DFT results

Within evGW0, GaAl2N3 in Cm, No. 8 is found to have a theoretical energy gap of 5.4 eV. Experimentally, GaAl2N3 (alloy, P63mc) has a band gap of 4.87 eV (film, optical transmittance and reflectance).